DFT results

Q: What does DFT-HSE06 give for Zn5HgMg2Se8 (P3m1, #156) (in the Mg2HgZn5S8 lattice)?
A: The mean distance to the nearest neighbour is 2.383 Å and the mean distance from the Se site to its 4 nearest neighbours is 2.405 Å.

Q: What does r2SCAN-L give for Au5Rh3Ta4 (Cm, #8)?
A: The density of states within about 0.4 eV of the Fermi level is 0.714 states/eV per atom.

Task: estimate the DFT-PBEsol result for hexagonal ZnTe (P6_3mc, #186) ((10-10) plane strained biaxially by -2.4%) (remark: without LO-TO splitting).
Answer: top optical phonon 194 cm-1
When unstrained ZnTe (zinc blende, F-43m) is measured, the highest zone-centre phonon is 177 cm⁻¹ (single crystal, 300 K, off-resonance Raman).

Q: What does DFT-PBEsol give for AuRhHf2 (P4/mmm, #123)?
A: The elastic Debye temperature is 178.1 K.

Task: estimate the PET-MAD-S 1.6 (machine-learned potential) result for Ag3PtTa2 (R-3m, #166).
Answer: volume 17 Å³/atom

Task: estimate the DFT-PBEsol result for Cs2SiCl6 (Fm-3m, #225).
Answer: Poisson's ratio (Hill average) 0.275, longitudinal speed of sound in a polycrystal 2.538 km/s, transverse speed of sound in a polycrystal 1.414 km/s and elastic Debye temperature 152.8 K

Task: estimate the DD-RSH-CAM result for Ba2P2O7 (C2/m).
Answer: calculated band gap 9.0 eV

Q: What does HSE03+SOC give for HfSn2S6 (P-31m)?
A: The calculated band gap is 1.3 eV.

Q: What does r2SCAN+rVV10 give for SnInNb4Hf4 (Cmmm, #65)?
A: The volume is 20 Å³/atom.

Task: estimate the PET-OMAD-S (machine-learned potential) result for Ir5PdMo2 (Amm2, #38).
Answer: bulk modulus 337 GPa

Task: estimate the r2SCAN+rVV10 result for AuPt3 (P-6m2, #187).
Answer: energy of formation 0.1 eV/atom

Q: What does MACE-MPA-0 (machine-learned potential) give for Cd6HfO8 (Fm-3m)?
A: The bulk modulus is 111 GPa.

Q: What does DFT-r2SCAN give for GaIr3 (I4/mcm, #140)?
A: The energy of formation is -0.1 eV/atom.

Task: estimate the PET-OMAD-S (machine-learned potential) result for GaY2Sb4 (P-4m2, #115).
Answer: energy of formation -0.7 eV/atom

Task: estimate the HISS+SOC result for Pb3Sb2S4Te2 (R-3m).
Answer: calculated smallest direct gap 0.350 eV

Q: What does HSE06+D3(BJ) give for InSbSeTe2 (C2/m, #12) (remark: doubtful: the gap is so narrow that the bands may be crossed or inverted)?
A: The calculated band gap is 0.1 eV.

Q: What does DFT-r2SCAN give for Al2Te3 (Cm, #8)?
A: The static permittivity is 9.

Task: estimate the rVV10 result for ZrSn2S3Te3 (P3m1, #156).
Answer: density of states within about 0.2 eV of the Fermi level 0.362 states/eV per atom, shear modulus (Hill average) 12.52 GPa, Young's modulus (Hill average) 32.99 GPa, elastic constant C11 66.28 GPa, elastic constant C12 23.64 GPa and elastic constant C13 17.93 GPa

Q: What does HISS give for NbAs (I4_1md, #109) ((110) plane strained biaxially by +1%)?
A: The energy relative to the unstrained cell is 4.636 meV/atom and the mean in-plane stress, positive in tension is 4.264 GPa.

Task: estimate the PET-OMat-S (machine-learned potential) result for NaCl-type HfC (+1.5% [110] uniaxial strain).
Answer: lowest optical phonon at the zone centre (negative if imaginary) 346.2 cm⁻¹

Task: estimate the DFT-HSE06 result for PdAlTe4 (C2/m) (-1.6% biaxial strain in the (001) plane).
Answer: density of states within about 0.2 eV of the Fermi level 0.317 states/eV per atom

Task: estimate the DFT-PBEsol result for TiWTa2 (Fm-3m, #225).
Answer: density of states within about 0.2 eV of the Fermi level 1.428 states/eV per atom, Drude plasma energy (mean over directions) 7.845 eV and resistivity times mean free path, ρλ (mean over directions) 4.287 10⁻¹⁶ Ω m²

Q: What does vdW-DF2 give for Al2NP (R3m, #160)?
A: The volume is 16 Å³/atom.

Task: estimate the DFT (LDA) result for Fe2CrCSn (P4/mmm, #123) (+3% [001] uniaxial strain).
Answer: calculated band gap 0.0 eV

Q: What does DFT-PBEsol give for ZrHfSi2O8 (I-4, #82) (remark: without LO-TO splitting)?
A: The top optical phonon is 874 cm-1.
In experiments on ZrHfSi2O8 (alloy, I41/amd), the highest zone-centre phonon is 1014 cm⁻¹ (Raman spectroscopy).

Q: What does DFT-r2SCAN give for VMo2NbSi4 (Pmm2, #25)?
A: The volume is 15 Å³/atom.

Q: What does DFT (LDA) give for wolframite-type TaScO4 (+1.5% biaxial (010) strain at constant perpendicular cell length)?
A: The calculated band gap is 3.8 eV.

Q: What does DFT-r2SCAN give for cubic perovskite MoBaO3 (-0.5% [001] uniaxial strain)?
A: The lowest optical phonon at the zone centre (negative if imaginary) is 144.7 cm⁻¹.

Task: estimate the AM05 result for SnZn2Se4 (P-42m, #111) (remark: doubtful: the gap is so narrow that the bands may be inverted).
Answer: hole mass (harmonic mean over directions) 0.167 m_e

Q: What does r2SCAN+D4 give for In3Sr (R-3m, #166)?
A: The density of states within about 0.2 eV of the Fermi level is 0.331 states/eV per atom and the mean Fermi velocity is 7.695 10⁵ m/s.

Task: estimate the DFT-PBEsol result for RhMo (P4/mmm, #123).
Answer: volume 14 Å³/atom

Q: What does DFT-r2SCAN give for HgZnS2 (Pmn2_1, #31) ((001) plane strained biaxially by +1.5%)?
A: The lowest optical phonon at the zone centre (negative if imaginary) is 17.97 cm⁻¹.